formula & space group & case & functional & remark & result & experimental value \\
\hline
ordered ZnGa$_{0.5}$Al$_{0.5}$ & C2/m & - & HSE06 & - & electronic DOS in a window of about ±0.4 eV centered on the Fermi energy 0.279 states/eV per atom & - \\
LaYOs$_{4}$ & F$\bar{4}$3m & 1 + 1 superlattice & v2-sregTM & - & theoretical band gap 0.00 eV & - \\
CoPdB$_{2}$ & P2$_{1}$/c & 2 + 2 superlattice & PBEsol & - & density 8.734 g/cc; mean NN distance 1.967 angstrom; lattice parameter a 6.176 angstrom; b-axis lattice constant 4.046 angstrom; c-axis length 5.690 angstrom; lattice angle β of the conventional cell 90.23 degrees & - \\
ordered Zn$_{0.5}$Cd$_{0.5}$S$_{0.25}$Se$_{0.25}$Te$_{0.5}$ & C2 & 1 + 1 superlattice & PBEsol & - & theoretical band gap 0.89 eV & - \\
Ba2La4FeCo & R3m & 1 + 1 superlattice & HISS & - & mean atomic volume 37.7 Å3/atom & - \\
Ca$_{2}$ZrPbO$_{6}$ & C2/m & - & HSE06 & - & theoretical band gap 3.69 eV & - \\
TaZn$_{2}$Tl & P4/mmm & - & r2SCAN & - & theoretical band gap 0.00 eV & - \\
InGaSe2 & - & sheet, two layers, turned 180°, Se over a hollow & r²SCAN+D3(BJ) & - & adhesion energy between the two layers 0.247 J m⁻² & - \\
orthorhombic perovskite rubidium niobate & - & - & PBEsol & - & effective mass of electrons 0.55 m_e & - \\
Rb2Zn2AsP & P-3m1 & 2 + 2 superlattice & PBEsol & - & compression modulus 37 GPa & - \\
Ti$_{2}$AgAu & P2/m & 2 + 2 superlattice & MACE-MPA-0 (machine-learned potential) & - & compression modulus 119 GPa & - \\
SrCaAg$_{2}$AsP & P$\bar{3}$m1 & 2 + 2 superlattice & PET-OMAD-S (machine-learned potential) & - & elastic tensor component C$_{44}$ 30.15 GPa; ν$_{VRH}$ 0.262; v$_{L}$ (polycrystal) 4.306 km s⁻¹; polycrystalline shear wave velocity 2.446 km s⁻¹; θ$_{D}$ from elastic constants 288.7 K & - \\
MnCrB4 & P6/mmm & 2 + 2 superlattice & BEEF-vdW & doubtful & mean atomic volume 7.6 Å3/atom & - \\
Ba$_{2}$SrMgSe$_{2}$S$_{2}$ & P2/m & 2 + 2 superlattice & PBEsol & - & effective mass of electrons 0.42 m_e & - \\
Zn2SnGeAs4 & I-4 & 1 + 1 superlattice & PBEsol & doubtful: a label or description may not fit the structure that was computed & heat of formation -0.13 eV/atom & - \\
FeNiZn$_{4}$Ag$_{2}$ & P4/mmm & - & r2SCAN & - & theoretical band gap 0.00 eV & - \\
MgLaCu$_{2}$ & P6$_{3}$/mmc & - & PBEsol+SOC & - & electronic DOS in a window of about ±0.4 eV centered on the Fermi energy 0.687 states/eV per atom & - \\
Pd$_{2}$AuSn & Fm$\bar{3}$m & - & PBEsol & - & mean atomic volume 16.5 Å3/atom & - \\
Pd$_{2}$CuNiIn$_{4}$Bi$_{2}$ & P3m1 & 1 + 1 superlattice & r2SCAN & - & electronic DOS in a window of about ±0.4 eV centered on the Fermi energy 0.415 states/eV per atom & - \\
MnCo$_{3}$Ga$_{2}$ & Cmmm & - & SCAN+rVV10 & - & electronic DOS in a window of about ±0.4 eV centered on the Fermi energy 0.598 states/eV per atom; spin polarization near the Fermi level 10.80 %; largest local spin magnetic moment μ$_{spin}$ 3.222 μ_B & - \\
rutile ruthenium dioxide & - & - & PET-OMat-S (machine-learned potential) & - & mean atomic volume 10.6 Å3/atom & volume = 10.45 Å³/atom (diffraction) \\
cubic perovskite PbSnO3 & Pm-3m & - & PBEsol & - & mean atomic volume 13.5 Å3/atom & PbSnO3 (Fd-3m): volume = 15.39 Å³/atom (diffraction) \\
Mg2YGe2 & I4/mmm & - & PBEsol & - & electronic DOS in a window of about ±0.4 eV centered on the Fermi energy 0.405 states/eV per atom & - \\
MnFePtNi$_{3}$ & Pmmm & 2 + 2 superlattice & PET-OMat-S (machine-learned potential) & - & heat of formation -0.06 eV/atom & - \\